DFT results

formula	space group	system	observed	method	remark	result
WMo3	Pmma	-	-	GGA-PBEsol	-	electronic DOS in a window of about ±0.2 eV centered on the Fermi energy 0.577 states/eV per atom
B1 CeS	-	at the lattice parameters of LaS	unstrained CeS (Fm-3m): ordered moment = 0.57 μB (for Ce)	DFT-LDA	-	average band velocity magnitude at EF 1.115 10⁵ m/s; largest on-site spin moment 0.314 μB
orthorhombic NbWHf2Ge8	Pmmm	-	-	PET-OMAD-S (machine-learned potential)	without LO-TO splitting	highest-frequency Γ mode without LO–TO splitting 230 cm^-1
MnFe3	Pm-3m	+1.5% biaxial strain in the (001) plane, other dimensions held	-	r²SCAN	doubtful	calculated band gap 0.00 eV
tetragonal KLaNb2O6	P4/mmm	+0.5% equibiaxial strain in (100)	-	MACE-MPA-0 (machine-learned potential)	-	E(ε) − E(0) 0.740 meV/atom; average in-plane normal stress (+ tensile, − compressive) 1.737 GPa
hexagonal La2ScAlO6	P-6m2	-	-	MACE-MPA-0 (machine-learned potential)	without LO-TO splitting	highest-frequency Γ mode without LO–TO splitting 819 cm^-1
orthorhombic Pd3Nb2Se8	Pbam	-2% equibiaxial strain in (001)	-	GGA-PBEsol	-	E(ε) − E(0) 3.089 meV/atom; average in-plane normal stress (+ tensile, − compressive) -1.131 GPa
monoclinic MnVSb2Br2	Pm	-	-	GGA-PBEsol	-	density 5.947 g/cm³; average nearest-neighbour interatomic distance 2.513 angstrom; length of lattice vector a 6.464 angstrom; unit-cell parameter b 3.286 angstrom; lattice constant c 6.730 angstrom; β (conventional cell) 95.94 degrees
tetragonal MnFeNi6	P4/mmm	-0.8% equibiaxial strain in (001)	-	WC	-	electronic DOS in a window of about ±0.2 eV centered on the Fermi energy 0.736 states/eV per atom; near-EF spin polarization -38.00 %; largest on-site spin moment 3.250 μB
SrB6	Pm-3m	-2.4% uniaxial strain along [110], other dimensions held	-	vdW-DF-C09	-	lowest ω_opt(Γ) (< 0 if imaginary) 166.4 cm^-1
hexagonal WMoSe4	P-6m2	-	-	CHGNet 0.3.0+D3(BJ) (machine-learned potential)	without LO-TO splitting	highest-frequency Γ mode without LO–TO splitting 318 cm^-1
cubic ZnTiIr2	Fm-3m	-	-	r²SCAN+SOC	doubtful	electronic DOS in a window of about ±0.2 eV centered on the Fermi energy 0.086 states/eV per atom
cubic Pd2AuIn	Fm-3m	-	-	LAK	-	electronic DOS in a window of about ±0.2 eV centered on the Fermi energy 0.380 states/eV per atom; average band velocity magnitude at EF 9.250 10⁵ m/s
LaPbAlZrO6	F-43m	-	-	MACE-MPA-0 (machine-learned potential)	-	ΔEf -2.94 eV per atom
monoclinic W2VN3	C2/m	-	-	r²SCAN	doubtful: it includes the strain energy of another functional's geometry	ΔEf -0.38 eV per atom
CdSe	Fm-3m	+1.2% uniaxial strain along [111]	-	PET-OMat-S (machine-learned potential)	-	E(ε) − E(0) 0.771 meV/atom; uniaxial normal stress (compression negative) 0.878 GPa